* GePd2SiTi2 (#160): HSEsol computed smallest valence-to-conduction band gap at the same k-point 1.646 eV
* AuGaTe2 (#1), (001) plane strained biaxially by -1%: M08-SO computed smallest valence-to-conduction band gap at the same k-point 3.041 eV
* BGaIn4P6 (#21), using the In4GaBAs6 cell parameters: PBEsol (remark: doubtful: the gap is so narrow that the bands may be crossed or inverted) computed smallest valence-to-conduction band gap at the same k-point 0.098 eV
* LiRbSe2Zn (#119): PBEsol+D3 computed smallest valence-to-conduction band gap at the same k-point 1.928 eV
* LiIrO2 (R-3m): HSE06 computed smallest valence-to-conduction band gap at the same k-point 3.569 eV, mh* (harmonic average over directions) 2.595 m0, Voigt–Reuss–Hill shear modulus 36.45 GPa, Hill Young's modulus EH 100.2 GPa, single-crystal elastic constant C11 285.3 GPa, single-crystal elastic constant C12 140.2 GPa
* AlN4Sc3 (#221), under 10 GPa pressure: SOGGA11 computed smallest valence-to-conduction band gap at the same k-point 0.491 eV
* CsI2 (#12): HSE06 computed smallest valence-to-conduction band gap at the same k-point 2.245 eV
* Au2CsF8K (#44), using the CsRbAu2F8 cell parameters: HISS+SOC computed smallest valence-to-conduction band gap at the same k-point 5.939 eV
* monoclinic NO2 (#14), under 4 GPa pressure: HSE06+D3 computed smallest valence-to-conduction band gap at the same k-point 4.199 eV
* Cd3STe2 (#44): r2SCAN+rVV10 computed smallest valence-to-conduction band gap at the same k-point 0.987 eV
* MoN2 (#187), under 2.5 GPa pressure: PBEsol computed smallest valence-to-conduction band gap at the same k-point 1.330 eV
* P3Sr (#12): HSE06 computed smallest valence-to-conduction band gap at the same k-point 1.527 eV
* chalcopyrite AgAlSe2 (#122), under 1 GPa pressure: PBEsol+D3(BJ) computed smallest valence-to-conduction band gap at the same k-point 1.200 eV [experimental value: AgAlSe2 (chalcopyrite, I-42d) at ambient pressure: band gap 2.55 eV]
* KCuF2 (R-3m): PBEsol+U computed smallest valence-to-conduction band gap at the same k-point 3.469 eV
* GaIn3P4 (#6): HSE06 computed smallest valence-to-conduction band gap at the same k-point 1.475 eV [experimental value: In0.75Ga0.25P (P63mc): band gap 1.6 eV (nanostructure, 10 K, photoluminescence assigned to band-to-band emission)]
* BN (F-43m), +2.4% biaxial strain in the (110) plane: DD-r2SCANH computed smallest valence-to-conduction band gap at the same k-point 10.68 eV [experimental value: BN (hexagonal (layered), P63/mmc): smallest direct gap 6.42 eV (film, 300 K, photocurrent excitation spectroscopy)]
* Ba3O5Si (#215): GW (G₀W₀@HSE06) computed smallest valence-to-conduction band gap at the same k-point 4.912 eV
* AlB4N5 (#160): GFN1-xTB (tight binding) computed smallest valence-to-conduction band gap at the same k-point 1.082 eV
* kesterite Cu2Se4SnZn (#82), (100) plane strained biaxially by +0.5%: B3LYP computed smallest valence-to-conduction band gap at the same k-point 1.037 eV [experimental value: unstrained Cu2Se4SnZn (tetragonal, I-4): band gap 1.0 eV]
* As3I4PTe4 (#156), uniaxial strain ε = +0.8% along [1-100]: LDA computed smallest valence-to-conduction band gap at the same k-point 0.922 eV
* GeLiNaSe4Zn (#7): PBEsol+D3(BJ) computed smallest valence-to-conduction band gap at the same k-point 1.721 eV
* O12Sc6W (#148): SCAN+rVV10 computed smallest valence-to-conduction band gap at the same k-point 3.723 eV
* Ag2Br6PbSn (#8), (001) plane strained biaxially by +1%: r2SCAN computed smallest valence-to-conduction band gap at the same k-point 2.963 eV
* AlIn3PSb3 (#38): HSE06 computed smallest valence-to-conduction band gap at the same k-point 0.417 eV, mh* (harmonic average over directions) 0.097 m0